Simulation summary

Bi₄GeTe₇ (P-3m1, no. 164) by rVV10 -> volume 35 Å³/atom
Cu2Sb (P4/nmm) by OFR2 -> volume 16 Å³/atom; vs observed: volume 16.28 Å³/atom (diffraction)
alpha-SnS (Pnma) by AM05 -> volume 24 Å³/atom; vs observed: volume 24.54 Å³/atom (diffraction)
CdCr₂S₄ thiospinel by AM05 -> volume 19 Å³/atom; vs observed: volume 19.05 Å³/atom (diffraction)